First-principles data

formula; symmetry; theory; result; measured
alpha-BeSO4; -; r²SCAN+rVV10; calculated least direct gap 8.14 eV; -
wurtzite-derived Zn2SbN3; Cmc2_1; HSE06; "calculated least direct gap 1.61 eV; density 6.30 g/cm³; energy above competing phases 165 meV/atom"; Zn2SbN3 (alloy, P63mc): band gap = 1.55 eV (film, 4.25 K, near-band-edge photoluminescence)
RbNa2PO4; I-42m; HSE06; calculated least direct gap 6.21 eV; -
NaAsTe2; C2/c; HSE06; calculated least direct gap 1.30 eV; -
LiBeBr3; C222_1; r²SCAN+rVV10; calculated least direct gap 5.81 eV; -
Na2RuONCl5; Pmn2_1; r²SCANh; "calculated least direct gap 3.22 eV; density 2.62 g/cm³"; -
La2ZnSnO6; R-3; r2SCAN; calculated least direct gap 3.75 eV; -
IrSCl; Pmmn; HSE06; calculated least direct gap 1.23 eV; -
NaLiMnSe2; P3m1; HSE06; calculated least direct gap 2.96 eV; -
Cs3Na2SnAs3; P-62m; HSE06; "calculated least direct gap 1.54 eV; calculated band gap with spin-orbit coupling 1.29 eV"; -
TlBH4; Cmcm; HSE06; calculated least direct gap 4.29 eV; -
Bi6WO12; R-3; r2SCAN; calculated least direct gap 2.96 eV; -
Sr3UO6; P2_1/c; HSE06; calculated least direct gap 4.17 eV; -
NaScS2; R3m; HSE06; calculated least direct gap 3.67 eV; -
Rb2PdC2; Pnnm; HSE06; calculated least direct gap 2.51 eV; Rb2PdC2 (P-3m1): smallest direct gap = 2.77 eV (powder, diffuse reflectance)
Na2SiN2; Pbcn; r2SCAN; calculated least direct gap 2.97 eV; -